DFT results

Task: estimate the DFT (PBE) result for GeSi2N4 in Pm ((001) in-plane biaxial strain of +3%).
Answer: electron band mass 0.38 m0

Q: What does DFT (PBE) give for Mg4CaBaAs4 in P2/m ((001) in-plane biaxial strain of -2.4%)?
A: The computed band gap is 0.88 eV.

Task: estimate the HSE06@PBE result for orthorhombic ZnGeN2 in Pna21 (-2% biaxial strain in the (001) plane).
Answer: computed E_g^dir 3.097 eV
In experiments on unstrained ZnGeN2 (orthorhombic, Pna21), the band gap is 3.3 eV.

Task: estimate the DFT (r2SCAN) result for ZrGa2-type Al2Ti (uniaxial [010] strain of +2%).
Answer: electronic DOS in a window of about ±0.2 eV centered on the Fermi energy 0.410 states/eV per atom, energy relative to the unstrained structure 3.765 meV/atom and σ_uniaxial (tensile > 0) 3.871 GPa

Task: estimate the DFT (PBEsol) result for a sheet of TaAsBr.
Answer: electronic DOS in a window of about ±0.2 eV centered on the Fermi energy 1.030 states/eV per atom

Q: What does HSE06@PBE give for SnSSe in P-3m1?
A: The computed band gap is 1.38 eV.
In the lab, SnSSe (alloy, P-3m1) shows a band gap of 1.59 eV (nanostructure, diffuse reflectance).

Task: estimate the MACE-MPA-0 (machine-learned potential) result for ZnMgAl4S8 in F-43m.
Answer: longitudinal sound velocity v_l (polycrystalline) 7.089 km s⁻¹, aggregate shear-wave velocity V_S 3.751 km s⁻¹ and Debye temperature from elastic constants 469.9 K

Q: What does DFT (PBE) give for K2Se in Fm-3m (lattice fixed to that of K2Te)?
A: The computed band gap is 1.69 eV.

Q: What does revPBE give for SnSi2Ge3 in I-4m2?
A: The average volume per atom is 25.0 A^3/atom.

Q: What does r2SCAN+D3(BJ) give for GeSe2 in I-42d?
A: The computed E_g^dir is 2.050 eV.
Measurements on GeSe2 (P21/c) find a band gap of 2.5 eV (crystalline).

Q: What does DFT (PBE) give for Ca5NiAl4P5 in P3m1?
A: The total magnetic moment per atom is 0.00 Bohr magnetons per atom.

Task: estimate the PET-MAD-S 1.6 (machine-learned potential) result for SrSbP in P4/nmm ((001)-plane biaxial strain: +2.4%, cell clamped out of plane).
Answer: energy relative to the unstrained structure 12.81 meV/atom and average in-plane normal stress (+ tensile, − compressive) 2.771 GPa

Q: What does Tersoff (force field) give for 39R-SiC (uniaxial [0001] strain of +2.25%)?
A: The average volume per atom is 10.5 A^3/atom.
When unstrained SiC (P3m1) is measured, the volume is 10.33 Å³/atom (diffraction).

Q: What does DFT (r2SCAN) give for Ni?
A: The average volume per atom is 10.6 A^3/atom.
Experiment gives Ni (Fm-3m) a volume of 10.94 Å³/atom (293 K, diffraction).

Q: What does DFT (PBE) give for NiCo2Mn in Pmm2?
A: The ΔE_f is 0.05 eV atom⁻¹.

Task: estimate the DFT (PBEsol) result for Zn5Cd5S2Te8 in Cm ((100) in-plane biaxial strain of +2%).
Answer: electron band mass 0.08 m0

Q: What does PET-OMat-S+D3(BJ) (machine-learned potential) give for WMoO4 in P-6m2 (-2% biaxial strain in the (0001) plane)?
A: The average volume per atom is 11.2 A^3/atom.

Q: What does HSE06+D3(BJ) give for zincblende CuI?
A: The computed E_g^dir is 2.558 eV.
As measured, CuI (F-43m) has a band gap of 3.12 eV (γ, zincblende, 0 K, direct).

Task: estimate the DFT (r2SCAN) result for TiSi3O8 in C2/m (on the lattice of GeSi3O8) (remark: doubtful).
Answer: electron band mass 2.36 m0

Task: estimate the DFT (PBE) result for MgGeP2 in Pna21.
Answer: lowest optical phonon frequency at Γ (imaginary shown as negative) 76.60 1/cm, average high-frequency dielectric constant 9.399 and direction-averaged n(0) 3.066

Task: estimate the DFT (PBEsol) result for ZrSiO4 in F-43m.
Answer: computed E_g^dir 5.021 eV

Task: estimate the Tersoff (force field) result for wurtzite GaN in P63mc (+2.4% biaxial strain in the (10-10) plane, other dimensions held) (remark: without LO-TO splitting).
Answer: highest Γ-point phonon frequency 738 1/cm
As measured, unstrained GaN (P63mc) has a highest zone-centre phonon of 692 cm⁻¹ (300 K, inelastic x-ray scattering).

Q: What does DFT (r2SCAN) give for GeSi4C4Sn in Imm2 ((001)-plane biaxial strain: +2%, cell clamped out of plane)?
A: The electronic DOS in a window of about ±0.2 eV centered on the Fermi energy is 0.093 states/eV per atom.

Task: estimate the DFT (PBEsol) result for AlGa3Zn2O8 in R-3m.
Answer: computed band gap 2.79 eV

Task: estimate the DFT (PBEsol) result for AgBSi in P63/mmc.
Answer: unit-cell parameter a 3.429 Å, unit-cell parameter c 8.097 Å, mass density 5.912 g/cc, mean nearest-neighbor separation 2.264 Å, distance from silicon to the closest atom in its first coordination shell 1.980 Å and maximum distance from Si to its first-shell neighbors 1.980 Å

Task: estimate the BLYP result for fluorite TiO2 in Fm-3m.
Answer: average volume per atom 9.7 A^3/atom
In experiments on TiO2 (P42/mnm), the volume is 10.39 Å³/atom (300 K, diffraction).

Task: estimate the HSE06@PBE result for a sheet of NbAgCl6.
Answer: IP 7.69 eV

Q: What does MACE-MPA-0 (machine-learned potential) give for In2PSb in P3m1?
A: The elastic stiffness constant C44 is 17.94 GPa, the Poisson's ratio from the Hill-averaged bulk and shear moduli is 0.325, the Vickers hardness predicted by an empirical model is 2.974 GPa, the longitudinal sound velocity v_l (polycrystalline) is 3.861 km s⁻¹, the aggregate shear-wave velocity V_S is 1.966 km s⁻¹ and the Debye temperature from elastic constants is 208.4 K.

Q: What does DFT (PBEsol) give for Cu4TlSe3 in P4/mmm (-3% [001] uniaxial strain, lateral dimensions fixed)?
A: The mean nearest-neighbor separation is 2.521 Å, the distance from thallium to the closest atom in its first coordination shell is 3.284 Å and the maximum distance from Tl to its first-shell neighbors is 3.284 Å.

Task: estimate the DFT (PBE) result for Pt3IrSi4 in Pm.
Answer: bulk modulus B_0 190 GPa

Q: What does DFT-LDA give for NbTaC2 in P-6 (remark: doubtful: it includes the strain energy of another functional's geometry)?
A: The ΔE_f is -0.12 eV atom⁻¹.

Q: What does SevenNet-l3i5 (machine-learned potential) give for RuMnV2 in P4/mmm?
A: The ΔE_f is -0.34 eV atom⁻¹.